First-principles data

Crystal  Case  Functional  Calculated band gap E_g [eV]  measured
2H-WS₂  ε = +2.25% along [11-20], all other strain components zero  vdW-DF-cx  0.9  WS2 (layered van der Waals crystal, P63/mmc): band gap 1.4 eV (300 K, ionic liquid-gated ambipolar transistor transfer curves)